Computed values

Compound & Symmetry & Case & Method & Remark & Result & measured \\
\hline
In4S2Te3Se & P1 & -2% biaxial strain in the (010) plane & hybrid DFT (HSE06) & - & lowest optical-branch frequency at the BZ center (negative for an imaginary mode) 35.02 cm⁻¹ & - \\
tetragonal Rh2AgZn3 & P4/mmm & - & DFT (PBEsol) & - & resistivity ρ at 300 K 5.9 uOhm cm & - \\
trigonal Ti2SnS2Se4 & P3m1 & with the lattice vectors of Hf2SnS2Se4 & rVV10 & doubtful: the gap is so narrow that the bands may be crossed or inverted & calculated min. direct gap 0.188 eV & - \\
1T-NbSe2 & P-3m1 & - & HSE06+D3(BJ) & - & mean atomic volume 19.9 Å^3/atom & NbSe2 (P-6m2): volume 21.56 Å³/atom (diffraction) \\